Computed values

At the DFT (PBEsol) level, Ga3PSb2 [P3m1] (at 1 GPa) shows a DOS within ~0.2 eV of EF of 0.047 states/eV per atom.
According to hybrid DFT (HSE06), SrZnSeO5 [C2/c] has a calculated min. direct gap of 2.790 eV.
According to DFT (r2SCAN), NiAuSn2 [P-3m1] has a DOS within ~0.2 eV of EF of 0.425 states/eV per atom and an average vF of 7.734 10⁵ m/s.
At the DFT (PBEsol) level, MgAu2ZnAl [P3m1] (remark: without LO-TO splitting) shows a top zone-centre optical mode of 301 cm^-1.
According to hybrid DFT (HSE06), Pb2Cd2SSe3 [Pm] (+1.2% shear strain between [001] and [010]) has an average nearest-neighbor distance ⟨dNN⟩ of 2.849 Å, a shortest Se–X distance (X in the first shell) of 2.822 Å and a largest Se–ligand distance in the first coordination shell of 3.068 Å.
According to DFT (r2SCAN), HfSn2Se6 [C2/m] has a reciprocal of the direction-averaged inverse hole effective mass of 0.435 m_e.
According to PET-OMat-S (machine-learned potential), V2Cu2C [R-3m] has a bulk modulus K of 154 GPa.
At the vdW-DF3-opt1 level, H5NBr2 [Imm2] shows an atomic volume of 15.3 Å3/atom.
According to DFT (r2SCAN), CaAg2GaS4 [I-42m] (on the lattice of SrAg2GaS4) has an average nearest-neighbor distance ⟨dNN⟩ of 2.440 Å and a Ca-site bond length averaged over the 8 nearest neighbours of 3.143 Å.
At the PET-OMAD-S (machine-learned potential) level, SrSnSe2 [Cm] (remark: without LO-TO splitting) shows a top zone-centre optical mode of 160 cm^-1.
At the DFT (r2SCAN) level, Bi2AlO4F [C2/m] (remark: without LO-TO splitting) shows a top zone-centre optical mode of 688 cm^-1.
According to TPSS, Cd2PbS2Te [Imm2] (remark: doubtful: it relaxed to a cell whose proportions differ from the given one's by over 8%) has an average electron effective mass of 0.36 m_e.
At the r2SCAN+D3(BJ)-ATM level, lithium niobite (LiNbO2) (remark: without LO-TO splitting) shows a top zone-centre optical mode of 721 cm^-1.
At the TM level, FePt [P4/nmm] shows a DOS within ~0.2 eV of EF of 0.709 states/eV per atom, an average vF of 4.084 10⁵ m/s, a spin polarisation of the electronic states near the Fermi level of -43.60 % and a largest single-site spin moment (m_max) of 2.883 Bohr magnetons. When FePt (chemically ordered) is measured, the ordered moment is 2.8 μB (for Fe, neutron diffraction).
At the HSE12 level, Ba2LaBiO6 [C2/m] shows a calculated VBM–CBM gap of 4.20 eV. In experiments on it, the band gap is 1.6 eV (optical absorption).
At the DFT (PBEsol) level, palmierite-type Sr3V2O8 shows an atomic volume of 13.8 Å3/atom. As measured, it has a volume of 14.10 Å³/atom (diffraction).